First-principles data

Experiment gives Ba (Im-3m) a shear modulus of 4.9 GPa (bcc), a Young's modulus of 13 GPa (bcc), a C11 of 12.6 GPa (single crystal), a C12 of 8 GPa (single crystal), a C44 of 9.5 GPa (300 K, inelastic neutron scattering) and a Poisson's ratio of 0.28 (A2, 298 K). We ran PET-OMat-S (machine-learned potential) on bcc barium and found that its arithmetic mean of the Voigt and Reuss shear moduli is 3.63 GPa, its polycrystalline Young's modulus (Hill) is 9.53 GPa, its second-order elastic constant C11 is 9.51 GPa, its second-order elastic constant C12 is 8.00 GPa, its second-order elastic constant C44 is 8.81 GPa and its ν_VRH is 0.313. We ran GFN1-xTB (tight binding) on MoSi4C5 (space group R3m, #160) and found that its arithmetic mean of the Voigt and Reuss shear moduli is 106.1 GPa, its polycrystalline Young's modulus (Hill) is 264.3 GPa, its second-order elastic constant C11 is 344.9 GPa, its second-order elastic constant C12 is 115.9 GPa, its second-order elastic constant C13 is 74.30 GPa and its second-order elastic constant C33 is 339.9 GPa. When Li2HfWO6 (space group R3, #146) is calculated with PET-OMat-S (machine-learned potential), the arithmetic mean of the Voigt and Reuss shear moduli is 91.95 GPa, the polycrystalline Young's modulus (Hill) is 222.7 GPa, the second-order elastic constant C11 is 232.0 GPa, the second-order elastic constant C12 is 44.79 GPa, the second-order elastic constant C13 is 89.34 GPa and the second-order elastic constant C33 is 256.5 GPa. We ran PET-OMat-S (machine-learned potential) on SnGe (space group F-43m) and found that its arithmetic mean of the Voigt and Reuss shear moduli is 26.95 GPa, its polycrystalline Young's modulus (Hill) is 66.96 GPa, its second-order elastic constant C11 is 67.46 GPa, its second-order elastic constant C12 is 31.23 GPa, its second-order elastic constant C44 is 35.17 GPa and its ν_VRH is 0.242. We ran DFT-r2SCAN on HgMnO3 (space group Pm-3m, #221) and found that its arithmetic mean of the Voigt and Reuss shear moduli is 88.36 GPa, its polycrystalline Young's modulus (Hill) is 231.4 GPa, its second-order elastic constant C11 is 324.8 GPa, its second-order elastic constant C12 is 140.9 GPa, its second-order elastic constant C44 is 86.05 GPa and its maximum spin magnetic moment on a single atom is 2.422 μB. In the lab, MgSiO3 (R-3) shows a shear modulus of 132 GPa (single crystal, Brillouin spectroscopy at room conditions), a C11 of 472 GPa (ilmenite structure, 298 K), a C12 of 168 GPa (ilmenite, single crystal), a C13 of 70 GPa (ilmenite structure, 298 K) and a C33 of 368 GPa (single crystal, Brillouin spectroscopy at room conditions). In the lab, MgSiO3 (phase not stated) shows a Young's modulus of 90 GPa (ceramic). We ran SevenNet-0 (machine-learned potential) on ilmenite-type magnesium metasilicate and found that its arithmetic mean of the Voigt and Reuss shear moduli is 109.9 GPa, its polycrystalline Young's modulus (Hill) is 274.4 GPa, its second-order elastic constant C11 is 410.0 GPa, its second-order elastic constant C12 is 146.7 GPa, its second-order elastic constant C13 is 64.05 GPa and its second-order elastic constant C33 is 305.0 GPa. When Hg3ZnSe2TeS (space group Pm) is calculated with PET-MAD-S 1.6 (machine-learned potential), the arithmetic mean of the Voigt and Reuss shear moduli is 15.31 GPa, the polycrystalline Young's modulus (Hill) is 41.49 GPa, the frequency of the highest optical mode at Γ in the computed cell is 247.1 cm⁻¹, the enthalpy of mixing ΔH_mix from the Pm end members Hg3ZnSe2Te2 and Hg3ZnSe2S2 is 18.73 meV atom⁻¹, the ν_VRH is 0.355 and the longitudinal wave velocity of the polycrystalline aggregate is 3.072 km s⁻¹. We ran PET-MAD-S 1.6+D3(BJ) (machine-learned potential) on ordered Ag2MgGeTe2.5S1.5 (space group P1, #1) and found that its arithmetic mean of the Voigt and Reuss shear moduli is 12.34 GPa, its polycrystalline Young's modulus (Hill) is 33.31 GPa, its frequency of the highest optical mode at Γ in the computed cell is 355.0 cm⁻¹ and its enthalpy of mixing ΔH_mix from the Ama2 end members Ag2MgGeS4 and Ag2MgGeTe4 is 25.11 meV atom⁻¹. We ran DFT (LDA) on Ca3SiO (space group Pm-3m) (remark: doubtful) and found that its arithmetic mean of the Voigt and Reuss shear moduli is 57.07 GPa, its polycrystalline Young's modulus (Hill) is 135.6 GPa, its second-order elastic constant C11 is 151.8 GPa, its second-order elastic constant C12 is 32.55 GPa, its second-order elastic constant C44 is 55.41 GPa and its ν_VRH is 0.188. When Sn5SiGe6 (space group P31m, #157) is calculated with DFT-r2SCAN, the arithmetic mean of the Voigt and Reuss shear moduli is 38.81 GPa, the polycrystalline Young's modulus (Hill) is 95.19 GPa, the frequency of the highest optical mode at Γ in the computed cell is 365.7 cm⁻¹, the enthalpy of mixing ΔH_mix from the P63mc end members SiGe and SnGe is 10.94 meV atom⁻¹, the ν_VRH is 0.226 and the empirically estimated Vickers hardness is 5.860 GPa. Measurements on Si (Fd-3m) find a shear modulus of 66.5 GPa, a Young's modulus of 169 GPa (single crystal, bulk crystal), a C11 of 165.6 GPa (300 K), a C12 of 64 GPa (cubic, single crystal, 298 K, adiabatic), a C44 of 79.62 GPa (cubic, single crystal, 298 K) and a Poisson's ratio of 0.28 (cubic). We ran WC on silicon (Si) and found that its arithmetic mean of the Voigt and Reuss shear moduli is 59.72 GPa, its polycrystalline Young's modulus (Hill) is 146.9 GPa, its second-order elastic constant C11 is 151.0 GPa, its second-order elastic constant C12 is 60.58 GPa, its second-order elastic constant C44 is 71.94 GPa and its ν_VRH is 0.230. When Sn3PbSe4 (space group Pm-3m) is calculated with DFT-PBEsol, the arithmetic mean of the Voigt and Reuss shear moduli is 30.33 GPa, the polycrystalline Young's modulus (Hill) is 77.29 GPa, the second-order elastic constant C11 is 143.8 GPa, the second-order elastic constant C12 is 13.75 GPa, the second-order elastic constant C44 is 17.18 GPa and the ν_VRH is 0.274. We ran SevenNet-l3i5 (machine-learned potential) on ordered Sn0.2Ge0.8Te (space group Cm, #8) and found that its arithmetic mean of the Voigt and Reuss shear moduli is 13.08 GPa, its polycrystalline Young's modulus (Hill) is 34.16 GPa, its ν_VRH is 0.306, its longitudinal wave velocity of the polycrystalline aggregate is 2.813 km s⁻¹, its speed of sound (shear waves, polycrystal) is 1.488 km s⁻¹ and its elastic-constant Debye temperature TD is 160.4 K. We ran DFT (LDA) on Bi2SSeTe (space group R3m) and found that its arithmetic mean of the Voigt and Reuss shear moduli is 26.60 GPa, its polycrystalline Young's modulus (Hill) is 66.41 GPa, its second-order elastic constant C11 is 97.01 GPa, its second-order elastic constant C12 is 26.34 GPa and its second-order elastic constant C13 is 28.86 GPa. We ran CHGNet 0.3.0 (machine-learned potential) on ScLaBiFeO6 (space group R3, #146) (remark: not the ground state) and found that its arithmetic mean of the Voigt and Reuss shear moduli is 45.15 GPa, its polycrystalline Young's modulus (Hill) is 117.5 GPa, its second-order elastic constant C11 is 200.6 GPa, its second-order elastic constant C12 is 105.1 GPa, its second-order elastic constant C13 is 64.55 GPa and its second-order elastic constant C33 is 99.64 GPa. When Ga2AlNP2 (space group Imm2, #44) is calculated with PET-OMat-S (machine-learned potential), the arithmetic mean of the Voigt and Reuss shear moduli is 60.55 GPa, the polycrystalline Young's modulus (Hill) is 150.4 GPa, the ν_VRH is 0.242, the empirically estimated Vickers hardness is 9.144 GPa, the longitudinal wave velocity of the polycrystalline aggregate is 6.738 km s⁻¹ and the speed of sound (shear waves, polycrystal) is 3.931 km s⁻¹. We ran SevenNet-0 (machine-learned potential) on FeCo4 (space group C2/m, #12) and found that its arithmetic mean of the Voigt and Reuss shear moduli is 60.52 GPa, its polycrystalline Young's modulus (Hill) is 163.8 GPa, its ν_VRH is 0.354, its longitudinal wave velocity of the polycrystalline aggregate is 5.525 km s⁻¹, its speed of sound (shear waves, polycrystal) is 2.629 km s⁻¹ and its elastic-constant Debye temperature TD is 395.2 K. We ran PET-OMat-S (machine-learned potential) on LiFeN (space group P63mc, #186) and found that its arithmetic mean of the Voigt and Reuss shear moduli is 33.80 GPa, its polycrystalline Young's modulus (Hill) is 88.10 GPa, its second-order elastic constant C11 is 199.4 GPa, its second-order elastic constant C12 is 98.26 GPa, its second-order elastic constant C13 is 35.25 GPa and its second-order elastic constant C33 is 66.98 GPa. Measurements on CsBr (Pm-3m) find a shear modulus of 8.9 GPa (298 K, Hill average of single-crystal elastic constants, ultrasonic), a Young's modulus of 22.4 GPa (polycrystal, 293 K, Hill average computed from single-crystal elastic constants), a C11 of 31 GPa (single crystal, 293 K, ultrasonic), a C12 of 8.07 GPa (CsCl type, single crystal, 298 K), a C44 of 7.5 GPa (CsCl structure, single crystal, 298 K, adiabatic, ultrasonic) and a Poisson's ratio of 0.266 (polycrystal, 293 K, Hill average computed from single-crystal elastic constants). When B2 cesium bromide is calculated with DFT-PBE, the arithmetic mean of the Voigt and Reuss shear moduli is 6.92 GPa, the polycrystalline Young's modulus (Hill) is 17.45 GPa, the second-order elastic constant C11 is 27.37 GPa, the second-order elastic constant C12 is 4.63 GPa, the second-order elastic constant C44 is 4.90 GPa and the ν_VRH is 0.262. When Al3GaAs4 (space group P-43m) is calculated with PW91, the arithmetic mean of the Voigt and Reuss shear moduli is 40.18 GPa, the polycrystalline Young's modulus (Hill) is 100.4 GPa, the enthalpy of mixing ΔH_mix from the F-43m end members GaAs and AlAs is 2.069 meV atom⁻¹, the ν_VRH is 0.250, the empirically estimated Vickers hardness is 6.067 GPa and the longitudinal wave velocity of the polycrystalline aggregate is 5.515 km s⁻¹. When Ca3CO (space group Pm-3m, #221) is calculated with DFT (LDA), the arithmetic mean of the Voigt and Reuss shear moduli is 57.94 GPa, the polycrystalline Young's modulus (Hill) is 139.7 GPa, the second-order elastic constant C11 is 198.4 GPa, the second-order elastic constant C12 is 19.38 GPa, the second-order elastic constant C44 is 42.99 GPa and the ν_VRH is 0.205. We ran DFT-PBE on In2PO5 (space group P-1) and found that its arithmetic mean of the Voigt and Reuss shear moduli is 43.36 GPa, its polycrystalline Young's modulus (Hill) is 110.3 GPa, its ν_VRH is 0.272, its longitudinal wave velocity of the polycrystalline aggregate is 5.074 km s⁻¹, its speed of sound (shear waves, polycrystal) is 2.838 km s⁻¹ and its elastic-constant Debye temperature TD is 398.7 K. We ran MACE-MPA-0 (machine-learned potential) on ordered GeTe0.25S0.75 (space group R3m, #160) and found that its arithmetic mean of the Voigt and Reuss shear moduli is 8.09 GPa, its polycrystalline Young's modulus (Hill) is 20.83 GPa, its second-order elastic constant C11 is 46.70 GPa, its second-order elastic constant C12 is 12.40 GPa, its second-order elastic constant C13 is 10.62 GPa and its second-order elastic constant C33 is 13.83 GPa. We ran PET-OMat-S (machine-learned potential) on ordered NiGe0.5Si0.5 (space group Pmn21, #31) and found that its arithmetic mean of the Voigt and Reuss shear moduli is 56.18 GPa and its polycrystalline Young's modulus (Hill) is 149.7 GPa.